Computed values

vanadium dioxide(R) (spins antiparallel between neighbouring (101) planes) was studied in GGA-PBE, where its density of states within about 0.4 eV of the Fermi level equals 0.788 states/eV per atom, its largest spin moment on one atom equals 0.350 μB and its energy relative to the ferromagnetic start equals 80.18 meV per V atom.
Within GGA-PBE, MoNb5C3O3 [P3m1] (with the lattice vectors of Nb5MoC3N3) is found to have a density of states within about 0.4 eV of the Fermi level of 0.473 states/eV per atom.
VRuHf2O8 [Cmm2] was studied in GGA-PBE (remark: doubtful: the average over energy may be far from the value at the Fermi level itself, and can even change the other way), where its density of states within about 0.4 eV of the Fermi level equals 0.355 states/eV per atom and its spin polarisation near the Fermi level equals -50.32 %.
SnSi7C5Ge3 [Pm] (ε_biax = +0.75% in the (010) plane) was studied in GFN1-xTB (tight binding), where its density of states within about 0.4 eV of the Fermi level equals 0.231 states/eV per atom.
Within GGA-PBE, Ni7Co2Fe3 [P-4m2] is found to have a density of states within about 0.4 eV of the Fermi level of 0.768 states/eV per atom, a spin polarisation near the Fermi level of -50.15 % and a largest spin moment on one atom of 2.794 μB.
Sn3TiSe8 [R-3m] (with the lattice vectors of TiSn3S8) was studied in WC, where its density of states within about 0.4 eV of the Fermi level equals 0.371 states/eV per atom.
Within PBEsol+SOC, B2 AuMn is found to have a density of states within about 0.4 eV of the Fermi level of 0.596 states/eV per atom and a largest spin moment on one atom of 3.883 μB. In the lab, AuMn (distorted CsCl type, P4/mmm) shows an ordered moment of 3.5 μB (for Mn).
Within GGA-PBEsol, CuMnSb [I-4m2] (+3% uniaxial strain along [110]) is found to have a density of states within about 0.4 eV of the Fermi level of 0.400 states/eV per atom, a largest spin moment on one atom of 3.831 μB, an energy relative to the unstrained cell of 2.629 meV/atom and a uniaxial stress, positive in tension of 1.548 GPa. As measured, unstrained CuMnSb (F-43m) has an ordered moment of 3.8 μB (single crystal, for Mn, single-crystal neutron diffraction at low temperature).
Within GGA-PBEsol, CrTi4N3 [P6_3/mmc] (with the lattice vectors of Ti4AlN3) is found to have a density of states within about 0.4 eV of the Fermi level of 0.576 states/eV per atom, a spin polarisation near the Fermi level of 4.01 % and a largest spin moment on one atom of 2.389 μB.
Pt8GeSi7 [Pm] (-3% biaxial strain in the (100) plane) was studied in GGA-PBEsol, where its density of states within about 0.4 eV of the Fermi level equals 0.269 states/eV per atom, its energy relative to the unstrained cell equals 25.37 meV/atom and its mean in-plane stress, positive in tension equals -8.819 GPa.
CdSnO2 [P4mm] was studied in LDA, where its density of states within about 0.4 eV of the Fermi level equals 0.304 states/eV per atom.
CuCoFe2 [P4/mmm] was studied in GGA-PBEsol, where its density of states within about 0.4 eV of the Fermi level equals 0.863 states/eV per atom, its spin polarisation near the Fermi level equals -23.54 %, its largest spin moment on one atom equals 2.483 μB and its energy relative to the Pmmm order equals -8.732 meV/atom.
Ti2WHfO8 [P-4m2] (ε_biax = +1% in the (110) plane) was studied in GGA-PBEsol (remark: doubtful), where its density of states within about 0.4 eV of the Fermi level equals 0.449 states/eV per atom and its spin polarisation near the Fermi level equals 38.83 %.
Within GGA-PBEsol, Mo2TaN3 [C2/m] (under 7.5 GPa) is found to have a density of states within about 0.4 eV of the Fermi level of 0.581 states/eV per atom.
Within MS2, V3TiO8 [C2/m] (+2.25% shear deformation between [100] and [010]) is found to have a density of states within about 0.4 eV of the Fermi level of 0.330 states/eV per atom, a spin polarisation near the Fermi level of 99.54 % and a largest spin moment on one atom of 1.059 μB.
Within PBE+D3(BJ), AlB2As3 [P-3m1] (at 1.5 GPa) is found to have a density of states within about 0.4 eV of the Fermi level of 0.332 states/eV per atom.
ZrTi2N3 [P-3m1] (P-3m1 order with 33% unlike pairs) was studied in vdW-DF-cx, where its density of states within about 0.4 eV of the Fermi level equals 0.373 states/eV per atom.
Within RPBE, Ti2WNbO8 [P2/m] (ε_biax = -2% in the (010) plane) is found to have a density of states within about 0.4 eV of the Fermi level of 0.535 states/eV per atom.
Within LDA, MnFePdNi9 [Amm2] is found to have a density of states within about 0.4 eV of the Fermi level of 1.266 states/eV per atom, a spin polarisation near the Fermi level of -21.38 % and a largest spin moment on one atom of 2.766 μB.
Within vdW-DF, Ni4WNb3Si4 [Pm] is found to have a density of states within about 0.4 eV of the Fermi level of 0.568 states/eV per atom.
Within GGA-PBE, HfNb3O8 [Immm] (-1.6% biaxial strain in the (001) plane) is found to have a density of states within about 0.4 eV of the Fermi level of 0.446 states/eV per atom.
HfZrMo4N6 [R3] was studied in GGA-PBE, where its density of states within about 0.4 eV of the Fermi level equals 0.420 states/eV per atom.
Ta5W2C7 [R-3m] (+1.5% biaxial strain in the (0001) plane) was studied in r²SCAN, where its density of states within about 0.4 eV of the Fermi level equals 0.352 states/eV per atom, its energy relative to the unstrained cell equals 9.458 meV/atom and its mean in-plane stress, positive in tension equals 9.052 GPa.
Within GGA-PBE, Al4LiAu [Cccm] is found to have a density of states within about 0.4 eV of the Fermi level of 0.329 states/eV per atom.
Mo2WNbS8 [Cm] was studied in PBE+D3(BJ) (remark: doubtful), where its density of states within about 0.4 eV of the Fermi level equals 0.240 states/eV per atom.
Within GGA-PBE, MnFe2Pt4Ni5 [P4mm] (+3% uniaxial strain along [001]) is found to have a density of states within about 0.4 eV of the Fermi level of 0.845 states/eV per atom, a spin polarisation near the Fermi level of -34.57 % and a largest spin moment on one atom of 3.388 μB.
Nb2SSe2Te [P3m1] (P3m1 chemical order, 19% hetero-pairs) was studied in rev-vdW-DF2, where its density of states within about 0.4 eV of the Fermi level equals 0.803 states/eV per atom and its energy relative to the P3m1 order with 8% unlike pairs equals 0.615 meV/atom.
Within SCAN, V3NbO8 [C2/m] (remark: doubtful: the average over energy may be far from the value at the Fermi level itself, and can even change the other way) is found to have a density of states within about 0.4 eV of the Fermi level of 0.365 states/eV per atom and a spin polarisation near the Fermi level of 99.69 %.
Within WC, Pd7Se2 [P2_1/c] (ε_biax = -3.6% in the (010) plane) is found to have a density of states within about 0.4 eV of the Fermi level of 0.569 states/eV per atom.
MoWN2 [P-6m2] (P-6m2 order with 25% unlike pairs) was studied in GGA-PBEsol, where its density of states within about 0.4 eV of the Fermi level equals 0.553 states/eV per atom and its energy relative to the P-6m2 order with 8% unlike pairs equals -12.96 meV/atom.
Co9MoTa2 [R-3m] (under uniaxial strain of -0.8% in the [0001] direction) was studied in GGA-PBEsol, where its density of states within about 0.4 eV of the Fermi level equals 0.972 states/eV per atom, its energy relative to the unstrained cell equals 1.068 meV/atom and its uniaxial stress, positive in tension equals -3.658 GPa.
NbTaN2 [Pm] (ε_biax = +2% in the (001) plane) was studied in r²SCAN, where its density of states within about 0.4 eV of the Fermi level equals 0.065 states/eV per atom.